SrFeO6I [P312]
functional: PBEsol+DMFT
remark: not the ground state
computed VBM–CBM gap: 2.87 eV

Ti2RuB2 [P4/mbm]
functional: HISS
computed VBM–CBM gap: 0.00 eV

rhombohedral SnBiSe3 [R-3, No. 148]
functional: r2SCAN+rVV10
computed VBM–CBM gap: 0.25 eV

tetragonal TiW4 [I4/m, No. 87], (110) slab, d_slab = 19.9 Å
functional: HSE
computed VBM–CBM gap: 0.00 eV

cubic TiTaMoRh [F-43m, No. 216], (110) slab, d_slab = 4.4 Å
functional: HSE
computed VBM–CBM gap: 0.00 eV

K2NaNbSe4, film, in (100) orientation,, thickness ≈ 12 Å, indices referred to the ordered cell, Te substituted for the outermost Se
functional: GGA-PBEsol
computed VBM–CBM gap: 1.34 eV

tetragonal Au2SeSO8 [P-4, No. 81]
functional: LDA
computed VBM–CBM gap: 0.00 eV

monoclinic La2Mn2CGe2 [C2/m, No. 12], (010) slab, d_slab = 10.2 Å
functional: HISS
computed VBM–CBM gap: 0.00 eV

MgZr4Cu [P4/mmm]
functional: r2SCAN+D3(BJ)+SOC
computed VBM–CBM gap: 0.00 eV

cubic NaH [Fm-3m, No. 225], (001) slab, d_slab = 7.2 Å
functional: LDA
computed VBM–CBM gap: 3.07 eV

rhombohedral Cd2Zn3Se5 [R3m, No. 160], (11-20) slab, d_slab = 4.1 Å
functional: WC
computed VBM–CBM gap: 2.49 eV

orthorhombic Hg3STe2 [Imm2, No. 44], (010) slab, d_slab = 13.4 Å
functional: HSEsol
computed VBM–CBM gap: 0.72 eV

rhombohedral HfZr2NbN4 [R3m, No. 160], (11-20) slab, d_slab = 4.8 Å
functional: HSE
computed VBM–CBM gap: 0.00 eV

trigonal TiMo2 [P-3m1, No. 164], (11-20) slab, d_slab = 8.8 Å
functional: HSE03
computed VBM–CBM gap: 0.00 eV

monoclinic Zr2PtGe [P21/m, No. 11], (100) slab, d_slab = 10.2 Å
functional: r²SCAN
computed VBM–CBM gap: 0.00 eV

monoclinic InGaTe3 [P21/c, No. 14]
functional: HSEsol+SOC
computed VBM–CBM gap: 1.10 eV

SnPb6GeSe8 [Cm]
functional: HSE
computed VBM–CBM gap: 0.49 eV

monoclinic RbSnCl2I [P21/m, No. 11]
functional: HSE12
computed VBM–CBM gap: 2.89 eV

monoclinic Bi4S5Se [C2/m, No. 12], (010) slab, d_slab = 4.0 Å
functional: r²SCAN
computed VBM–CBM gap: 1.60 eV

tetragonal In4GaN5 [I4/m, No. 87]
functional: HSE
computed VBM–CBM gap: 1.15 eV
experiment: Ga0.2In0.8N (alloy, P63mc): band gap = 0.98 eV (film, 10 K, photoluminescence)

cubic Ba2HoTaO6 [Fm-3m, No. 225]
functional: HSE
computed VBM–CBM gap: 5.01 eV

monoclinic SnGeBi4Te8 [P2/m, No. 10], ultrathin sheet, 1-layer-thick film
functional: HSE
computed VBM–CBM gap: 1.02 eV

trigonal BaAl2Ti2O8 [P-3, No. 147], (10-11) slab, d_slab = 12.3 Å
functional: HSE
computed VBM–CBM gap: 5.78 eV

monoclinic Au3Ag4 [C2/m, No. 12], (001) slab, d_slab = 12.5 Å
functional: r2SCAN-L
computed VBM–CBM gap: 0.00 eV